DFT results

Calculations on GePtS2Se2 (Imm2) with PBEsol yield a volume per atom of 21.0 Å³ per atom.
With PBEsol, we obtain for MgLa2 (Cmcm) (+0.5% (001) biaxial strain) a volume per atom of 31.8 Å³ per atom.
Calculations on ordered Ge0.625Si0.375 (Cm) (-1% (010) biaxial strain) with PET-OMat-S (machine-learned potential) yield a wavenumber of the lowest-lying optical phonon at the Brillouin zone centre (negative if imaginary) of 67.87 cm^-1.
With PBEsol, we obtain for hexagonal hafnium diboride (ε_[1-100] = +1%, uniaxial) a wavenumber of the lowest-lying optical phonon at the Brillouin zone centre (negative if imaginary) of 443.5 cm^-1.
Calculations on In2SnPb (F222) with AM05 yield a volume per atom of 27.7 Å³ per atom.
With PBEsol, we obtain for Cu3TaS4 (P-43m) a G_VRH of 18.68 GPa, a VRH-averaged elastic modulus E of 52.50 GPa, a C11 of 113.8 GPa, a C12 of 82.16 GPa and a C44 of 20.89 GPa.
Calculations on half-Heusler TaPtGa (ε_[110] = -1%, uniaxial) with HSE06 yield a theoretical minimum direct band gap of 1.511 eV.
With r2SCAN, we obtain for Li3Lu2ScPt3Ge3 (Imm2) a ΔEf of -0.93 eV/atom.
Calculations on SrMo2Si2C (P4/mmm) ([100]–[001] shear strain: +3.6%) with PBEsol yield a density of electronic states g(E) within roughly 0.2 eV on either side of the Fermi level of 0.474 states/eV per atom, a strain energy of 5.812 meV atom⁻¹ and a shearing stress of 3.200 GPa.
With M06-SX, we obtain for SrLaFe2O6 (Fm-3m) a theoretical band gap Eg of 0.00 eV.
With PBEsol, we obtain for Ba3BSbO3 (P63/mmc) a volume per atom of 24.0 Å³ per atom.
Calculations on Ga2Al2P3As (P3m1) (on the lattice of Ga2Al2P3Sb) with HSE06 yield a theoretical band gap Eg of 1.72 eV.
With PBEsol, we obtain for Ti2Co (I4/mcm) a ΔEf of -0.29 eV/atom.
Calculations on ZnHfO3 (R3c) with HSE06 yield an electron effective mass m* of 0.40 mₑ.
With SevenNet-0 (machine-learned potential), we obtain for NbRu2Al (Fm-3m) a volume per atom of 14.9 Å³ per atom. Experiment gives it a volume of 14.43 Å³/atom (diffraction).
With r²SCAN+rVV10, we obtain for SnSb2Te4 (R-3m) (uniaxial ε_[1-100] = -1.5%, ε⊥ = 0) a strain energy of 1.826 meV atom⁻¹ and a σ_uniaxial (tensile > 0) of -1.217 GPa.